DFT results

Cu2NiO2 (C2/c)
functional: r2SCAN+U
cell volume per atom: 13 Å3/atom

SnV6O12 (R-3, rhombohedral)
functional: r²SCAN
cell volume per atom: 10 Å3/atom

La2C2Se (C2/c, monoclinic)
functional: HSE
cell volume per atom: 22 Å3/atom

bcc Co
functional: OFR2
cell volume per atom: 11 Å3/atom
measured: Co (Fm-3m): volume 11.13 Å³/atom (291 K, diffraction)

LiNiNbO4 (P4322, tetragonal)
functional: r2SCAN+U
cell volume per atom: 11 Å3/atom

K2Zn3SnP4 (Cm, monoclinic)
functional: r2SCAN+rVV10
cell volume per atom: 23 Å3/atom

ordered In0.5GaAl0.5O3 (C2/c, monoclinic)
functional: HSEsol
cell volume per atom: 11 Å3/atom

In4SbS3 (I4/mmm, tetragonal)
functional: r2SCAN+rVV10
cell volume per atom: 23 Å3/atom

CaAgSi2 (Cmcm)
functional: r²SCAN
cell volume per atom: 20 Å3/atom

CdSnAs2 (P-4m2, tetragonal)
functional: r2SCAN+rVV10
cell volume per atom: 28 Å3/atom

ScSbSe3 (R3m, rhombohedral)
functional: r2SCAN+rVV10
cell volume per atom: 25 Å3/atom

YMg2Pt (Cmcm, orthorhombic)
functional: r²SCAN
cell volume per atom: 22 Å3/atom

Li2ErCuBr6 (C2, monoclinic)
functional: GGA-PBEsol
cell volume per atom: 26 Å3/atom

Al5As3Se3 (Cm, monoclinic)
functional: r²SCAN
cell volume per atom: 24 Å3/atom

Sr2HfS4 (Pbam, orthorhombic)
functional: r²SCAN
cell volume per atom: 25 Å3/atom

Ti3V (Cmcm, orthorhombic)
functional: r²SCAN
cell volume per atom: 17 Å3/atom